Calculated properties

MS0 run on Hf3Ti2Se9Te in P3m1, #156 finished: density of states within about 0.4 eV of the Fermi level = 0.206 states/eV per atom
r2SCAN meta-GGA run on ordered Mg0.4Zn0.6O in Imm2, #44, under biaxial strain of -4.5% in the (001) plane finished: mean electron effective mass = 0.28 m_e
r2SCAN+rVV10 run on IrRu6 in R-3m, #166 finished: density of states within about 0.2 eV of the Fermi level = 0.978 states/eV per atom
HSE06 hybrid DFT run on HfPdPb in F-43m, #216 finished: computed band gap = 0.43 eV
SevenNet-0 (machine-learned potential) run on In3Ga2P3Sb2 in Imm2, #44 finished: volume = 27.5 Å³/atom
r2SCAN+D3(BJ) run on AsCl3 in R-3 (remark: without LO-TO splitting) finished: highest zone-center phonon frequency = 394 cm-1
WC run on K2AgF3 in P-3m1 finished: shear modulus (Hill average) = 12.01 GPa, Young's modulus (Hill average) = 33.00 GPa, elastic constant C11 = 60.52 GPa, elastic constant C12 = 38.46 GPa, elastic constant C13 = 35.28 GPa
r2SCAN meta-GGA run on V2NbGa2 in P4/mbm, #127 finished: elastic constant C33 = 256.2 GPa, elastic constant C44 = 114.1 GPa, Poisson's ratio (Hill average) = 0.301, longitudinal speed of sound in a polycrystal = 6.094 km/s, transverse speed of sound in a polycrystal = 3.254 km/s, elastic Debye temperature = 439.9 K
OFR2 run on Ta8Sn in I4/mmm, #139 (remark: doubtful: it includes the strain energy of another functional's geometry) finished: formation energy = 0.00 eV/atom
LDA+SOC run on Sr2Pd3CuBi4 in P-4m2, #115 finished: density of states within about 0.2 eV of the Fermi level = 0.445 states/eV per atom
r2SCAN meta-GGA run on MgMnRh2 in Fm-3m, #225, in the unit cell of MgTaRh2 finished: density of states within about 0.2 eV of the Fermi level = 0.867 states/eV per atom, mean Fermi velocity = 3.501 10⁵ m/s, spin polarisation near the Fermi level = 49.90 %, shear modulus (Hill average) = 55.52 GPa, Young's modulus (Hill average) = 142.2 GPa, elastic constant C11 = 154.4 GPa
r2SCAN meta-GGA run on TaRuP in Pnma finished: density of states within about 0.4 eV of the Fermi level = 0.301 states/eV per atom
HISS run on LuGeSi in Cmcm, #63 finished: volume = 19.3 Å³/atom
DFT (PBEsol) run on MoMn3B4 in Pm, #6 finished: net magnetic moment = 0.70 μB/atom
MACE-MPA-0 (machine-learned potential) run on LiZrPtIn in P4/nmm, #129 finished: elastic constant C44 = 31.72 GPa, Poisson's ratio (Hill average) = 0.333, longitudinal speed of sound in a polycrystal = 3.858 km/s, transverse speed of sound in a polycrystal = 1.929 km/s, elastic Debye temperature = 243.6 K
r2SCAN meta-GGA run on MgBe4SSe4 in R3m, #160, under biaxial strain of +2% in the (10-10) plane finished: mean electron effective mass = 0.39 m_e
r2SCAN+rVV10 run on Ta7Cr in I4/mmm finished: volume = 17.1 Å³/atom
HSE06 hybrid DFT run on chalcopyrite LiGaSe2, in the unit cell of LiAlSe2 finished: mean distance to the nearest neighbour = 2.442 Å, mean distance from the Ga site to its 4 nearest neighbours = 2.411 Å
r2SCAN-L run on AuTaNbSb3 in I2_12_12_1, #24 finished: density of states within about 0.4 eV of the Fermi level = 0.538 states/eV per atom
HSE06 hybrid DFT run on CsRb3Gd4S8 in R-3m, #166 finished: lowest optical phonon at the zone centre (negative if imaginary) = 56.33 cm⁻¹
HSE06 hybrid DFT run on WZn6 in Fm-3m, #225 finished: density of states within about 0.2 eV of the Fermi level = 0.293 states/eV per atom
r2SCAN+D3(BJ) run on C7H5Br2NO2 in P-1, -3% uniaxial strain along [001] finished: lattice constant a = 4.420 Å, lattice constant b = 8.677 Å, lattice constant c = 11.35 Å, density = 2.405 g/cm³, mean distance to the nearest neighbour = 1.238 Å, shortest distance from Br to its first shell of neighbours = 1.892 Å; vs measured: C7H5Br2NO2 (P-1): a = 4.259, b = 8.674, c = 12.083 Å (single crystal, 293 K, single-crystal X-ray diffraction, on the paper's own axes)
M08-HX run on ZnNbVO6 in Cm, +2% uniaxial strain along [100] finished: computed smallest direct gap = 7.473 eV
DFT-LDA run on Nb4Cu3Rh in Pmmm, #47 finished: density of states within about 0.2 eV of the Fermi level = 0.779 states/eV per atom
r2SCAN meta-GGA run on HgZn5S5Se in P3m1, #156, ε_[0001] = -0.8%, uniaxial finished: volume = 21.0 Å³/atom
MACE-MPA-0 (machine-learned potential) run on Gd2Au2In in P4/mbm, #127 finished: formation energy = -0.81 eV/atom
WC run on MgPd2Ga in Fm-3m finished: formation energy = -0.72 eV/atom
DFT (PBEsol) run on Ta3Mn2Ni in Cmmm, #65 finished: volume = 13.9 Å³/atom
GW (G0W0 from r2SCAN) run on Ga3N2P in Cmc2_1, #36 finished: computed band gap = 2.95 eV
r2SCAN meta-GGA run on Sr3NiO4 in R-3c, #167 finished: formation energy = -2.49 eV/atom
DFT (PBEsol) run on Y3MoSe6 in R-3, #148 finished: volume = 24.5 Å³/atom
HSE06 hybrid DFT run on TiNbSn2As2 in P4mm, #99, under biaxial strain of +4.5% in the (001) plane, other dimensions fixed finished: computed band gap = 0.00 eV